NaCaP in F-43m, cubic; GGA-PBEsol (remark: without LO-TO splitting); highest phonon wavenumber at q = 0 (without LO–TO splitting) 234 1/cm
Ti2AgCuGa2 in P-6m2, hexagonal, external pressure of 12 GPa; PET-OMAD-S (machine-learned potential); atomic volume 14 A^3/atom
TiCu3S4 in P-43m, cubic; r²SCAN; ΔHf -0.8 eV atom⁻¹
Y4Hf3ZrP4 in C2/m, monoclinic; HISS; calculated VBM–CBM gap 0.0 eV
Sr5CaAg4Zn2 in C2/m, monoclinic; r²SCAN (remark: without LO-TO splitting); highest phonon wavenumber at q = 0 (without LO–TO splitting) 154 1/cm
Cs2NaRhF6 in Fm-3m, cubic; GGA-PBEsol; atomic volume 16 A^3/atom
In2AlGaSe6 in P1, triclinic; GGA-PBEsol; K0 27 GPa
Y2NiZn in Fm-3m, cubic; GGA-PBEsol; K0 80 GPa
Cs3ReO4 in I-42m, tetragonal; r²SCAN+D3(BJ); atomic volume 24 A^3/atom
B11 TiAg in P4/nmm; EAM (force field); atomic volume 18 A^3/atom; vs experiment: TiAg (P4/mmm): volume 17.17 Å³/atom (diffraction)
InGa3N3As in Cm, +3% biaxial strain in the (010) plane; HSE; calculated VBM–CBM gap 0.0 eV
CsRbMg2As2 in P4mm, on the lattice of CsRbMg2P2; SCAN; calculated Eg (direct) 1.855 eV
Ga3BP4 in R3m, -1% uniaxial strain along [0001]; GGA-PBEsol (remark: without LO-TO splitting); highest phonon wavenumber at q = 0 (without LO–TO splitting) 728 1/cm
CaBiBO4 in C2/m, monoclinic; GGA-PBEsol; ε∞ (isotropic average) 4.356; static refractive index n(0) averaged over directions 2.087
ordered Hf0.75Zr0.25O2 in P-4m2, tetragonal, -0.75% (100) biaxial strain; HSE; calculated Eg (direct) 6.024 eV
TaWMo4 in Cmmm, orthorhombic, -2% (010) biaxial strain; EAM (force field) (remark: without LO-TO splitting); highest phonon wavenumber at q = 0 (without LO–TO splitting) 279 1/cm